Computed values

HfZrO4 (hafnium zirconate) in I-4m2, +3% [110]/[001] shear strain by DFT (PBEsol) => lowest optical phonon at the zone centre (negative if imaginary) 125.2 cm⁻¹, mean electronic relative permittivity 4.334, long-wavelength refractive index (mean over directions) 2.082
KFeF3 (potassium iron trifluoride) in P4/mmm by rSCAN => calculated band gap 0.00 eV
Ge2TeSe in Pmc21, (001)-plane biaxial strain: -1.2% by rVV10 => energy relative to the unstrained cell 1.730 meV/atom, mean in-plane stress, positive in tension -0.942 GPa
Ge2Sn9C in P3m1 by GFN1-xTB (tight binding) (remark: without LO-TO splitting) => top optical phonon 544 cm⁻¹
CdZnO2 in P3m1, +2.25% biaxial strain in the (0001) plane, other dimensions held by PW91 (remark: doubtful: the gap is so narrow that the bands may be crossed or inverted) => calculated band gap 0.07 eV
La2Si2O7 (lanthanum pyrosilicate) in P21/m by DFT (PBEsol) => calculated band gap 4.90 eV
scheelite-type calcium molybdenum oxide, (001)-plane biaxial strain: -1.5% by DFT (PBEsol) => volume 12.5 Å³ per atom [experiment: unstrained CaMoO4 (I41/a): volume 12.99 Å³/atom (298 K, diffraction)]
NaBiCl4 (sodium tetrachlorobismuthate), 2D sheet by HSE06@PBE => ionization potential 8.15 eV
Ge2Al2S5, 2D sheet by r2SCAN meta-GGA => ionization potential 5.52 eV
MgZn2O3 in Cmc21 by DFT (PBEsol) => lattice constant a 3.259 Å, lattice constant b 16.82 Å, lattice constant c 5.193 Å, density 4.739 g/cm³, mean distance to the nearest neighbour 1.970 Å
Zn2SSe in R3m by Stillinger-Weber (force field) => volume 21.4 Å³ per atom
SnSiO4 in C2, under uniaxial strain of +2% in the [100] direction by DFT (PBE) => energy relative to the unstrained cell 0.529 meV/atom, uniaxial stress, positive in tension 0.704 GPa
W2MoO9 in P4/mmm, at 4 GPa by r2SCAN meta-GGA => calculated smallest direct gap 0.947 eV
TiN (titanium mononitride), under uniaxial strain of -3% in the [001] direction by DFT (PBE) (remark: without LO-TO splitting) => top optical phonon 597 cm⁻¹
Mg3Al2N4 in C2/c, uniaxial [100] strain of +2.4%, laterally clamped by DFT (PBE) => calculated smallest direct gap 2.558 eV
Na6PBi in R-3m, +3.6% biaxial strain in the (0001) plane by DFT (PBEsol) => volume 25.8 Å³ per atom
InGaSe2, 2D sheet by DFT (PBEsol) => lattice constant a 3.862 Å, mean distance to the nearest neighbour 2.553 Å, height between the outermost atoms 5.087 Å
Ni2Cu2N in P4/mmm, +0.8% uniaxial strain along [110] by DFT (PBEsol) => largest spin moment on one atom 0.228 μB, energy relative to the unstrained cell 0.317 meV/atom, uniaxial stress, positive in tension 1.191 GPa
PbZnSSe in P3m1, using the CdZnSSe cell parameters by revPBE => calculated band gap 0.50 eV
MgCu3S3Se in Pm by PET-MAD-S 1.6 (machine-learned potential) => volume 19.3 Å³ per atom
CoNiCu in P3m1, uniaxial [11-20] strain of -2.4%, laterally clamped by DFT (PBE) => density of states within about 0.2 eV of the Fermi level 1.085 states/eV per atom, mean Fermi velocity 2.986 10⁵ m/s, spin polarisation near the Fermi level -68.38 %, largest spin moment on one atom 1.634 μB, uniaxial stress, positive in tension -8.402 GPa
PdSe (palladium monoselenide) in P42/m, under uniaxial strain of -2% in the [100] direction by DFT (PBEsol) => density of states within about 0.4 eV of the Fermi level 0.224 states/eV per atom, energy relative to the unstrained cell 1.684 meV/atom, uniaxial stress, positive in tension -1.317 GPa
HfTiW2Si4 in Pm by PET-OMat-S (machine-learned potential) => volume 15.0 Å³ per atom
KSrCO3F in P-6m2, (11-20)-plane biaxial strain: +2% by DFT (PBE) (remark: without LO-TO splitting) => top optical phonon 1403 cm⁻¹
Ge3Si in P3m1, -4.5% biaxial strain in the (0001) plane, other dimensions held by Tersoff (force field) => energy relative to the unstrained cell 63.06 meV/atom, mean in-plane stress, positive in tension -11.29 GPa
Y2O2Te (yttrium oxytelluride) in I4/mmm by DFT (PBEsol) => static permittivity 22.7
SnO2 (stannic oxide) in P42/nmc by GW (G₀W₀@PBE) => calculated smallest direct gap 1.489 eV [experiment: SnO2 (P42/mnm): optical gap 3.63 eV (powder, diffuse reflectance)]
GaAlN2 in P3m1, +1.6% biaxial (0001) strain at constant perpendicular cell length by DFT (PBEsol) => calculated smallest direct gap 2.429 eV
Sc5YN6 in P2/m by SevenNet-l3i5+D3(BJ) (machine-learned potential) => energy of formation -2.05 eV per atom
cubic CsMnF3 in Pm-3m by DFT (PBEsol) => elastic Debye temperature 329.2 K
Na2Se (disodium selenide) in P63/mmc by WC => volume 22.8 Å³ per atom [experiment: Na2Se (Fm-3m): volume 26.31 Å³/atom (diffraction)]
HfTe2 (hafnium(IV) telluride), 2D sheet by DFT (PBEsol) => mean distance to the nearest neighbour 2.861 Å, height between the outermost atoms 3.566 Å, lattice constant a 3.876 Å, mean distance from the Hf site to its 6 nearest neighbours 2.861 Å